First-principles data

Calculations on rhodium triantimonide (Im-3) with DFT-PBEsol yield an a-axis lattice constant of 9.247 Å. Experiment gives it a = 9.232 Å (CoAs3 type).
With vdW-DF2, we obtain for skutterudite Ru4PrP12 an elastic tensor component C33 of 234 GPa, an elastic tensor component C44 of 88.7 GPa and an elastic tensor component C66 of 88.7 GPa.
Calculations on karrooite (magnesium dititanate) (Cmcm) with DFT-r2SCAN yield a volume of 11.3 Å3/atom. As measured, MgTi2O5 (Cmcm) has a volume of 11.37 Å³/atom (diffraction).
With vdW-DF3-opt2, we obtain for antifluorite Mg2Ge (Fm-3m) a modulus of elasticity in shear (isotropic) of 44.2 GPa, a Young's modulus (isotropic average) of 103 GPa, an isotropic Poisson ratio ν of 0.168, an elastic tensor component C11 of 112 GPa, an elastic tensor component C12 of 22.0 GPa and an elastic tensor component C13 of 22.0 GPa. In experiments on it, the shear modulus is 46.8 GPa (Voigt average from measured stiffnesses), the C11 is 117.9 GPa (sound velocities) and the C12 is 23 GPa.